Calculated properties

[DFT-PBEsol] VFe4AlGe2 (R-3m), on the lattice of VFe4AlSi2 (remark: without LO-TO splitting): highest-frequency Γ mode without LO–TO splitting = 393 cm⁻¹
[r²SCAN+D3(BJ)] K₂LaYO₄ (P2/m), +3.38% [010]/[001] shear strain: softest optical mode frequency at q = 0 (negative if unstable) = 86.99 cm⁻¹, ε_∞ (isotropic average) = 3.426, static refractive index n(0) averaged over directions = 1.851
[DFT-PBEsol] Ga₃Al₂P₂Bi₃ (R3m): elastic tensor component C33 = 103.1 GPa, elastic tensor component C44 = 23.43 GPa, Hill-averaged Poisson ratio = 0.296, speed of sound (longitudinal, polycrystalline) = 3.824 km/s, v_t (polycrystal) = 2.058 km/s, θ_D from elastic constants = 228.5 K
[GFN1-xTB (tight binding)] ordered Sn₀.₄Ge₀.₆ (Imma): volume = 27.4 Å³ per atom
[SevenNet-0 (machine-learned potential)] Ba₂CuAuO₄ (P4/mmm), (100)-plane biaxial strain: -3%, cell clamped out of plane: elastic strain energy = 17.07 meV per atom, mean in-plane stress σ_∥ (positive = tensile) = -5.410 GPa
[DFT-PBEsol] BaAgSnSb (Cmcm), lattice parameters set to BaCuSnSb values: computed band gap = 0.00 eV
[DFT-PBEsol] La₂Sc₃P₄As (Imm2): ΔE_f = -1.42 eV per atom
[DFT-r2SCAN] K4CdAs2 (R-3m), at 6 GPa: volume = 30.7 Å³ per atom; vs experiment: K4CdAs2 (R-3m) at ambient pressure: volume 38.42 Å³/atom (diffraction)